Ba3HfTi2O9 (P4mm), -2% uniaxial strain along [001] / r²SCANh / calculated smallest valence-to-conduction band gap at the same k-point 3.046 eV
cubic STO / rSCAN / volume 11.9 Å³/atom; vs experiment: volume 11.91 Å³/atom (diffraction)
MoAg (Cmmm), +3% uniaxial strain along [100] / DFT-PBEsol / a-axis lattice constant 3.453 angstrom / unit cell dimension b 3.991 angstrom / lattice parameter c 4.579 angstrom / ρ$_{calc}$ 10.73 g/cm^3 / average nearest-neighbour interatomic distance 2.639 angstrom / distance from silver to the closest atom in its first coordination shell 2.639 angstrom
Ba2ZrTiO6 (Fm-3m) / DFT-r2SCAN / calculated energy band gap 2.81 eV; vs experiment: Ba2ZrTiO6 (alloy, Pm-3m): band gap 3.3 eV (diffuse reflectance)
La$_{8}$Fe$_{4}$O$_{17}$ (C2, no. 5) / DFT-r2SCAN / net magnetization 0.05 Bohr magnetons per atom
SrFe$_{2}$GeO$_{6}$ (P4/mmm, no. 123), under 2 GPa / HSEsol / maximum spin magnetic moment on a single atom 3.349 μ_B
MoSe2, sheet, +1% uniaxial strain along a shortest lattice vector / Stillinger-Weber (force field) / strain energy 1.013 meV per atom / σ$_{2D}$ (uniaxial, tensile positive) 1.018 N/m
MnPtCoNi$_{5}$ (Pmmm, no. 47) / DFT-PBEsol / DOS within ~0.2 eV of E$_{F}$ 1.336 states/eV per atom / degree of spin polarisation around E$_{F}$ -31.66 % / maximum spin magnetic moment on a single atom 3.106 μ_B
Li$_{2}$AlPTe (P4/mmm, no. 123) / PET-OMat-S (machine-learned potential) / heat of formation -0.52 eV per atom
TaSi$_{4}$C$_{5}$ (P3m1, no. 156) / PET-MAD-S 1.6 (machine-learned potential) (remark: without LO-TO splitting) / highest optical phonon frequency at Γ 877 cm^-1
RhCu$_{2}$Al (P2/m, no. 10), at the lattice parameters of NiCu$_{2}$Al / WC / calculated energy band gap 0.00 eV
MnFePt (P3m1, no. 156) / DFT-r2SCAN (remark: not the ground state) / net magnetization 2.28 Bohr magnetons per atom
InGa$_{3}$S$_{4}$ (P3m1, no. 156) / PET-MAD-S 1.6+D3(BJ) (machine-learned potential) / polycrystalline shear modulus in the Voigt-Reuss-Hill approximation 21.42 GPa / Young's modulus E in the Hill approximation 54.01 GPa / elastic constant C$_{11}$ 108.5 GPa / elastic constant C$_{12}$ 35.67 GPa / elastic constant C$_{13}$ 12.81 GPa / elastic constant C$_{33}$ 43.01 GPa
zirconium disulfide, two-dimensional structure, uniaxial strain of +0.75% parallel to the shortest primitive vector / DFT (LDA) / lowest optical phonon frequency at Γ (imaginary shown as negative) 160.3 cm^-1
MgZn2O3 (P3m1) / DFT-PBEsol / elastic constant C$_{13}$ 101.0 GPa / elastic constant C$_{33}$ 186.8 GPa / elastic constant C$_{44}$ 40.04 GPa / Poisson's ratio (Hill) 0.359 / polycrystalline longitudinal sound velocity 6.347 km s⁻¹ / transverse sound velocity v$_{t}$ of the polycrystalline aggregate 2.976 km s⁻¹
HfSi$_{3}$O$_{8}$ (P3m1, no. 156) / DFT-PBE / effective mass of electrons 0.84 m_0
Zr$_{3}$Sn (Fm$\bar{3}$m, no. 225), +4.5% uniaxial deformation along [111], cell otherwise fixed / DFT-PBEsol / DOS within ~0.2 eV of E$_{F}$ 1.528 states/eV per atom / ⟨v$_{F}$⟩ 2.068 10⁵ m/s / strain energy 22.34 meV per atom / uniaxial tensile stress (negative in compression) 6.922 GPa
gallium nitride (Fmm2, no. 42) / rev-vdW-DF2 / ρ$_{calc}$ 5.053 g/cm^3 / average nearest-neighbour interatomic distance 1.856 angstrom / a-axis lattice constant 3.271 angstrom / lattice parameter c 5.477 angstrom / ⟨d⟩ from the Ga site to its 3 NNs 1.858 angstrom; vs experiment: GaN (wurtzite, P63mc): density 6.15 g/cm³
Li$_{2}$FeNi$_{3}$O$_{8}$ (R$\bar{3}$m, no. 166) / DFT-PBE (remark: doubtful) / calculated energy band gap 0.00 eV
RbPbI$_{2}$Br (P4/mmm, no. 123), under 1.5 GPa / DFT-r2SCAN / ρ$_{calc}$ 4.697 g/cm^3 / average nearest-neighbour interatomic distance 3.238 angstrom / shortest distance between lead and a neighbouring atom 2.878 angstrom
antiperovskite Fe$_{3}$RhN, (001) biaxial strain, ε = +0.5% / DFT-PBE / net magnetization 1.82 Bohr magnetons per atom; vs experiment: unstrained Fe3RhN (Pm-3m): saturation moment per atom 1.66 μB (powder, saturation magnetisation)
SnSb2Se2Te2 (R-3m), +0.8% biaxial strain in the (0001) plane / PET-OMat-S (machine-learned potential) / volume 29.2 Å³/atom
NdPO4 (P6222) / DFT-PBEsol / net magnetization 0.50 Bohr magnetons per atom
zirconium titanate (Cmmm, no. 65), (100) biaxial strain, ε = +1.6% / PET-MAD-S 1.6 (machine-learned potential) / strain energy 9.310 meV per atom / mean in-plane normal stress in the tension-positive convention 7.850 GPa
TaMoS$_{3}$Te (P3m1, no. 156) / PET-OMat-S (machine-learned potential) (remark: doubtful: it includes the strain energy of another functional's geometry) / heat of formation -0.79 eV per atom
Zn$_{5}$S$_{3}$SeTe (Imm2, no. 44), (001) biaxial strain, ε = -1% / DFT-r2SCAN (remark: doubtful) / directional harmonic mean hole mass ⟨1/m$_{h}$*⟩⁻¹ 0.474 m_0
15R-zinc sulphide, R3m configuration 2 prior to optimization / DFT-PBE / volume 20.2 Å³/atom; vs experiment: volume 19.85 Å³/atom (15-layer polytype, diffraction)
Hf2Ni3Si4 (Cmce), +3% biaxial strain in the (001) plane, other dimensions held / DFT-r2SCAN / DOS within ~0.4 eV of E$_{F}$ 0.395 states/eV per atom / strain energy 29.81 meV per atom / mean in-plane normal stress in the tension-positive convention 11.24 GPa
TaRuIrCo (Pmmm, no. 47) / MACE-MPA-0 (machine-learned potential) / volume 14.1 Å³/atom
NiAs-type aluminum phosphide, (0001) biaxial strain, ε = +0.5% / DFT-r2SCAN / lowest optical phonon frequency at Γ (imaginary shown as negative) 176.6 cm^-1
AgCuSn (I4/mmm, no. 139), [110] axis strained uniaxially by +2.4% / DFT-PBE / DOS within ~0.2 eV of E$_{F}$ 0.329 states/eV per atom / strain energy 1.937 meV per atom / uniaxial tensile stress (negative in compression) 1.309 GPa
Ta$_{3}$Cr$_{2}$C (P4$_{1}$32, no. 213) / DFT-PBE / a-axis lattice constant 6.983 angstrom